Na6PBi [P-6m2] (ε_biax = +1.5% in the (0001) plane) was studied in r²SCAN, where its strain energy equals 4.745 meV atom⁻¹ and its mean in-plane stress σ∥ (positive = tensile) equals 0.830 GPa.

Within GGA-PBE, AsPO5 [Cc] is found to have a calculated band gap of 2.85 eV.

In3P2As [P3m1] was studied in GFN1-xTB (tight binding), where its volume equals 27.0 Å^3/atom.

Within r²SCAN, Ga2AlN3 [P3m1] is found to have a Hill-averaged shear modulus GH of 118.4 GPa, a VRH Young's modulus of 297.1 GPa, a C11 of 397.8 GPa, a C12 of 120.8 GPa and a C13 of 86.27 GPa.

CuAgI2 [P3m1] was studied in PET-OMAD-S (machine-learned potential), where its ΔEf equals -0.26 eV atom⁻¹.

Within optB88-vdW, ScInN2 [P4/mmm] (-0.75% uniaxial strain along [001]) (remark: doubtful: the gap is so narrow that the bands may be inverted) is found to have a harmonic mean of the directional hole effective masses of 0.600 m_e.

RuCr2AuO4 [C2/m] was studied in MACE-MPA-0 (machine-learned potential) (remark: not the ground state; without LO-TO splitting), where its highest optical phonon frequency at Γ equals 617 1/cm.

Nb2CN [P3m1] (-3% strain along the [1-100] axis, no transverse cell relaxation) was studied in GGA-PBE, where its average nearest-neighbor distance equals 2.015 Å, its d_min(N–first shell) equals 2.013 Å and its longest N–X distance (X = first-shell neighbor) equals 2.103 Å.

PtNiSi2 [Pmn21] (-1.6% biaxial strain in the (100) plane) was studied in AM05, where its mean density of states in a window of roughly ±0.2 eV centred on EF equals 0.267 states/eV per atom.

Within rigid-ion Morse (force field), ZnCaO2 [P3m1] (remark: doubtful: it relaxed to a cell whose proportions differ from the given one's by over 8%) is found to have an energy difference ΔE with respect to the I41/amd phase of 197.4 meV atom⁻¹.

ZnCuTi2Si4 [P-4m2] (ε_biax = +3.6% in the (110) plane) was studied in GGA-PBEsol, where its mean density of states in a window of roughly ±0.2 eV centred on EF equals 0.205 states/eV per atom, its strain energy equals 31.53 meV atom⁻¹ and its mean in-plane stress σ∥ (positive = tensile) equals 9.680 GPa.

Within HSE, ordered Cd0.5Hg0.5Se [P3m1] is found to have a calculated minimum direct energy gap of 0.203 eV.

Sn2InCu3Ag2 [Pm] (pressure: 1.5 GPa) was studied in GGA-PBE, where its calculated band gap equals 0.00 eV.

In the lab, VTaO5 (Pnma) shows a volume of 16.19 Å³/atom (diffraction). VTaO5 [C2/m] was studied in GGA-PBE, where its volume equals 16.4 Å^3/atom.

DyCo6Ge6 [P6/mmm] was studied in GGA-PBE, where its ΔEf equals -0.34 eV atom⁻¹.

Within GGA-PBE, Ru2IrNiSi8 [R3m] (at 15 GPa) is found to have a calculated band gap of 0.00 eV.

WSiC2 [Pm] was studied in GGA-PBEsol (remark: doubtful: it includes the strain energy of another functional's geometry), where its ΔEf equals 0.29 eV atom⁻¹.

CdPbSSe [R3m] was studied in LDA (VWN), where its calculated minimum direct energy gap equals 1.406 eV.

Within r²SCAN, baddeleyite (zirconium oxide) (remark: doubtful) is found to have a harmonic mean of the directional hole effective masses of 2.694 m_e.

antifluorite magnesium germanide was studied in PBE+rVV10L (remark: without LO-TO splitting), where its highest optical phonon frequency at Γ equals 249 1/cm.

ordered Ta0.5Nb1.5VC3 [C2/m] (uniaxially strained by +1.6% along [010]) was studied in GGA-PBEsol, where its volume equals 10.4 Å^3/atom.

Within GFN1-xTB (tight binding), AlB7N8 [Fmm2] (remark: doubtful: it relaxed to a cell whose proportions differ from the given one's by over 8%) is found to have a volume of 10.4 Å^3/atom.

Within GGA-PBE, titanic chloride (TiCl4) [P2/c] is found to have a calculated minimum direct energy gap of 2.381 eV.

Within GGA-PBE, HfSr4O6 [R-3c] is found to have a unit-cell parameter a of 10.02 Å, a c-axis lattice parameter of 12.18 Å, a D_calc of 5.875 g/cc and an average nearest-neighbor distance of 2.285 Å.